Simulation summary

formula & space group & system & theory & volume [Å³/atom] & observed \\
\hline
orthorhombic PbTlI$_2$Br & Pmmm & at 1.5 GPa & DFT (r2SCAN) & 40 & - \\
rhombohedral Al$_3$InN$_2$As$_2$ & R3m & - & DFT-PBEsol & 17 & - \\
hexagonal TaHf$_5$ & P-62m & - & DFT-PBEsol & 21 & - \\
rhombohedral SZO & R3c & - & MS-B86bl & 14 & SrZrO3 (Pnma): volume 13.79 Å³/atom (diffraction) \\